At the vdW-DF2 level, Ba2B10O17 [P-1] shows a cell parameter a of 6.831 Å, a lattice parameter b of 10.105 Å, a cell parameter along the c axis of 10.275 Å, an angle between the b and c axes of 76.18 degrees, a lattice parameter β of 82.65 degrees and an angle between the a and b axes of 72.69 degrees.
In experiments on OsO2 (P42/mnm), a = 4.51, c = 3.19 Å (tetragonal). At the rev-vdW-DF2 level, rutile-type osmium dioxide shows a cell parameter a of 4.481 Å and a cell parameter along the c axis of 3.209 Å.
Measurements on Ga2S3 (Cc) find a = 11.117, b = 6.404, c = 7.03 Å (powder, X-ray diffraction, on the paper's own axes). At the GGA-PBE level, monoclinic Ga2S3 [Cc] shows a cell parameter a of 11.436 Å, a lattice parameter b of 6.551 Å, a cell parameter along the c axis of 7.126 Å and a lattice parameter β of 121.09 degrees.
Experimentally, Ba2GaSe4 (P21/c) has a = 13.239, b = 6.431, c = 20.643 Å (single crystal, single-crystal X-ray diffraction, on the paper's own axes). According to LDA, the barium gallium selenide Ba2GaSe4 [P21/c, #14] has a cell parameter a of 12.976 Å, a lattice parameter b of 6.326 Å, a cell parameter along the c axis of 20.104 Å and a lattice parameter β of 104.37 degrees.
Experiment gives Rb2S (Fm-3m) a = 7.64 Å (CaF2 type (C1)). According to GGA-PBEsol, cubic rubidium sulfide has a cell parameter a of 7.676 Å.
Experiment gives TiNi (Pm-3m) a = 3.01 Å (CsCl type). At the AM05 level, B2 nitinol [Pm-3m, #221] shows a cell parameter a of 2.967 Å.
Experimentally, GdAgGe (P-62m) has a = 7.154, c = 4.237 Å (single crystal, single-crystal X-ray diffraction). According to BEEF-vdW, the gadolinium silver germanide GdAgGe [P-62m, #189] has a cell parameter a of 7.306 Å and a cell parameter along the c axis of 4.282 Å.
Measurements on TmNi2B2C (I4/mmm) find a = 3.494, c = 10.613 Å (298 K). According to r²SCAN, thulium nickel borocarbide [I4/mmm, #139] has a cell parameter a of 3.462 Å and a cell parameter along the c axis of 10.503 Å.
In the lab, TlInSe2 (I4/mcm) shows a = 8.084, c = 6.844 Å (TlSe type, 298 K, X-ray powder diffraction). According to HSEsol, tetragonal thallium indium diselenide [I4/mcm, #140] has a cell parameter a of 8.014 Å and a cell parameter along the c axis of 6.810 Å.
In experiments on TmCd (Pm-3m), a = 3.645 Å (diffraction). According to vdW-DF3-opt2, CsCl-type TmCd [Pm-3m] has a cell parameter a of 3.650 Å.
Experiment gives BaFe12O19 (P63/mmc) a = 5.9, c = 23.2 Å (magnetoplumbite, M, 298 K). According to GGA-PBEsol, barium hexaferrite (BaFe12O19) has a cell parameter a of 5.606 Å and a cell parameter along the c axis of 22.159 Å.
In experiments on Ag7AsS6 (P213), a = 10.475 Å (diffraction). According to GGA-PBE, argyrodite-type Ag7AsS6 has a cell parameter a of 10.627 Å.
As measured, TiC (Fm-3m) has a = 4.325 Å (fcc (rock-salt)). At the HSE level, rock-salt titanium carbide [Fm-3m, #225] shows a cell parameter a of 4.305 Å.
In the lab, HoCoO3 (Pnma) shows a = 5.416, b = 7.375, c = 5.144 Å (diffraction, on the paper's own axes). At the LAK level, orthorhombic holmium cobaltite shows a cell parameter a of 5.458 Å, a lattice parameter b of 7.427 Å and a cell parameter along the c axis of 5.165 Å.
When Ba2MgWO6 (Fm-3m) is measured, a = 8.134 Å (295 K, X-ray diffraction). At the revPBE level, double perovskite barium magnesium tungstate shows a cell parameter a of 8.238 Å.
Experimentally, Pt2V (Immm) has a = 2.724 Å (X-ray powder diffraction, on the paper's own axes). At the PBE+D3 level, MoPt2-type Pt2V shows a cell parameter a of 2.712 Å, a lattice parameter b of 3.785 Å and a cell parameter along the c axis of 8.313 Å.
Measurements on AsS4Tl3 (Pnma) find a = 8.894, b = 10.855, c = 9.079 Å (diffraction, on the paper's own axes). According to BEEF-vdW, AsS4Tl3 [Pnma, #62] has a cell parameter a of 9.391 Å, a lattice parameter b of 11.412 Å and a cell parameter along the c axis of 9.489 Å.
As measured, MnPt (P4/mmm) has a = 2.726, c = 3.712 Å (diffraction). According to optB86b-vdW, MnPt [P4/mmm] has a cell parameter a of 2.785 Å and a cell parameter along the c axis of 3.690 Å.
Experiment gives ZrAu2 (I4/mmm) a = 3.544, c = 8.732 Å (MoSi2 type). At the SCAN level, ZrAu2 intermetallic [I4/mmm, #139] shows a cell parameter a of 3.560 Å and a cell parameter along the c axis of 8.704 Å.
Measurements on Co2MnSi (Fm-3m) find a = 5.645 Å. According to vdW-DF2, Heusler Co2MnSi [Fm-3m, #225] has a cell parameter a of 5.740 Å.
Experiment gives Ca5(PO4)3F (P63/m) a = 9.36, c = 6.88 Å (apatite, X-ray diffraction). At the r2SCAN+D3 level, Ca5(PO4)3F [P63/m] shows a cell parameter a of 9.316 Å and a cell parameter along the c axis of 6.848 Å.
Experimentally, HoIr (Pm-3m) has a = 3.383 Å (CsCl type). According to HSE06+D3, HoIr intermetallic [Pm-3m, #221] has a cell parameter a of 3.332 Å.
When CuSO4·5H2O (P-1) is measured, a = 5.968, b = 6.096, c = 10.637 Å (single crystal, 100 K, single-crystal X-ray diffraction, on the paper's own axes). According to r2SCAN+rVV10, blue vitriol (CuSO4·5H2O) has a cell parameter a of 5.948 Å, a lattice parameter b of 6.005 Å, a cell parameter along the c axis of 10.464 Å, an angle between the b and c axes of 77.26 degrees, a lattice parameter β of 82.44 degrees and an angle between the a and b axes of 72.66 degrees.
Measurements on CeS (Fm-3m) find a = 5.778 Å (cubic). At the BLYP level, cerium monosulfide [Fm-3m, #225] shows a cell parameter a of 5.858 Å.
When HfB2 (P6/mmm) is measured, a = 3.14, c = 3.47 Å (C32). According to AM05, AlB2-type HfB2 [P6/mmm] has a cell parameter a of 3.127 Å and a cell parameter along the c axis of 3.444 Å.
According to r2SCANh, Li2O6TeW [P21/c, #14] has a cell parameter a of 5.379 Å, a lattice parameter b of 12.947 Å, a cell parameter along the c axis of 8.483 Å and a lattice parameter β of 124.82 degrees.
As measured, BrInSb2Se4 (C2/m) has a = 20.772, b = 4.002, c = 11.939 Å (293 K, X-ray diffraction, on the paper's own axes). At the r2SCAN+D4 level, BrInSb2Se4 [C2/m, #12] shows a cell parameter a of 21.003 Å, a lattice parameter b of 4.008 Å, a cell parameter along the c axis of 12.122 Å and a lattice parameter β of 118.72 degrees.
In the lab, CdCO3 (R-3c) shows a = 4.92, c = 16.296 Å (X-ray powder diffraction). According to optB88-vdW, otavite (cadmium carbonate) [R-3c, #167] has a cell parameter a of 4.988 Å and a cell parameter along the c axis of 16.240 Å.
At the GGA-PBE level, CsCl-type ammonium chloride [P-43m, #215] shows a cell parameter a of 3.884 Å.
Measurements on BaSnS2 (P21/c) find a = 6.092, b = 12.162, c = 6.246 Å (monoclinic, P21/c setting, powder XRD, on the paper's own axes). According to RPBE, BaSnS2 [P21/c] (remark: it relaxed far from the starting structure) has a cell parameter a of 6.315 Å, a lattice parameter b of 12.951 Å, a cell parameter along the c axis of 6.424 Å and a lattice parameter β of 92.77 degrees.
In the lab, Ba2YGaTe5 (Cmc21) shows a = 4.441, b = 20.035, c = 14.053 Å (153 K, diffraction, on the paper's own axes). According to revPBE+D3, the barium yttrium gallium telluride Ba2YGaTe5 [Cmc21, #36] has a cell parameter a of 4.434 Å, a lattice parameter b of 19.838 Å and a cell parameter along the c axis of 13.904 Å.
Measurements on F12H24N6O12S3Sb4 (P3) find a = 17.104, c = 7.543 Å (trigonal, single crystal, 298 K, X-ray diffraction). At the revPBE+D3 level, F12H24N6O12S3Sb4 [P3, #143] shows a cell parameter a of 17.167 Å and a cell parameter along the c axis of 7.565 Å.